compound & symmetry & experiment & functional & average volume per atom [A^3/atom] \\
\hline
ZrTi$_2$CrN$_4$ & No. 160 & - & r²SCAN & 10.0 \\
Ga$_2$BN$_2$P & No. 44 & - & r2SCAN+rVV10 & 11.6 \\
Zn$_2$Mg$_2$SrO$_5$ & No. 12 & - & r²SCAN & 11.3 \\
chalcopyrite SnMgAs$_2$ & - & - & HSE12 & 27.3 \\
Nb$_5$SiAs$_2$ & No. 140 & - & r²SCAN & 16.3 \\
FeFr$_3$F$_6$ & No. 225 & - & r2SCAN+rVV10 & 21.8 \\
AuGeP$_2$ & No. 122 & - & PET-OMat-S (machine-learned potential) & 21.4 \\
PtMoTiTa & No. 139 & - & PET-OMAD-S (machine-learned potential) & 15.9 \\
MoRh2Al & P4/mmm & - & PBEsol & 13.7 \\
Ni$_3$V & No. 194 & Ni3V (I4/mmm): volume 11.31 Å³/atom (diffraction) & PBEsol & 10.8 \\
Ag3InGa3 & P63/mmc & - & PET-OMat-S (machine-learned potential) & 20.5 \\
Zr$_3$Sr$_2$O$_8$ & No. 12 & - & vdW-DF3-opt1 & 15.2 \\